When the (11-20) surface of potassium chromium osmium oxide KCrOsO6 [P312] (7.6 Å slab) is calculated with DFT (LDA) (remark: not the ground state), the largest spin moment on one atom is 1.212 μB. We ran HSE03 on the (001) surface of VSiO3 [C2/c] (7.4 Å slab) (remark: not the ground state) and found that its largest spin moment on one atom is 2.330 μB. We ran DFT-PBEsol on the (100) surface of AmOCl [P4/nmm] (3.9 Å slab) (remark: doubtful: the result may have an error that comes from the set-up or the analysis) and found that its largest spin moment on one atom is 5.186 μB. We ran WC on the (11-20) surface of strontium nickel fluoride SrNi2F6 [P-31m] (10.4 Å slab) and found that its largest spin moment on one atom is 1.687 μB. We ran hybrid DFT (HSE06) on the (100) surface of potassium samarium palladium oxide KSmPdO3 [C2/m] (6.3 Å slab) and found that its largest spin moment on one atom is 4.928 μB. When Mn2Sr2OSe2F2 [I4/mmm] is calculated with r2SCAN+rVV10, the largest spin moment on one atom is 4.130 μB. We ran r2SCAN+rVV10 on wolframite WNiO4 (remark: not the ground state) and found that its largest spin moment on one atom is 1.677 μB. In the lab, it shows an ordered moment of 2.25 μB (single crystal, for Ni, single-crystal neutron diffraction). We ran DFT-PBEsol on FeZnPO5 [P-1] and found that its largest spin moment on one atom is 3.515 μB.